## tetragonal gallium orthophosphate (I4̄), +0.5% strain applied along the [110] axis
r²SCAN results
volume per atom: 15.0 A^3/atom
measured: unstrained GaPO4 (P3121): volume = 12.74 Å³/atom (293 K, diffraction)

## orthorhombic Ni₃Au₃Ag₂ (Fmm2)
MACE-MPA-0 (machine-learned potential) results
volume per atom: 15.4 A^3/atom

## orthorhombic ditungsten nitride (Pnnm)
PBEsol results
volume per atom: 12.1 A^3/atom

## cubic TiTaNb₂ (F4̄3m)
PBEsol results
volume per atom: 17.2 A^3/atom

## monoclinic Ir₂Bi₂SeS (P2₁)
HSE06 results
volume per atom: 20.1 A^3/atom

## cubic Sr₆SnPbNF (F4̄3m)
revTPSS results
volume per atom: 28.6 A^3/atom

## 2H-SiC (P63mc)
r²SCAN-L results
volume per atom: 10.3 A^3/atom
measured: volume = 10.34 Å³/atom (diffraction)

## AlInWO6 (P312)
LDA results
volume per atom: 10.3 A^3/atom

## orthorhombic Cu₂CdPbS₂Te₂ (Fmm2), pressurized to 2 GPa
r²SCAN+rVV10 results
volume per atom: 25.1 A^3/atom

## tetragonal MgSc₂Sn (P4/mmm)
LDA results
volume per atom: 20.9 A^3/atom

## orthorhombic HfV₃N₂ (Amm2)
SevenNet-l3i5 (machine-learned potential) results
volume per atom: 11.8 A^3/atom

## hexagonal cobalt carbodiimide (P6₃/mmc)
HSE06 results
volume per atom: 8.8 A^3/atom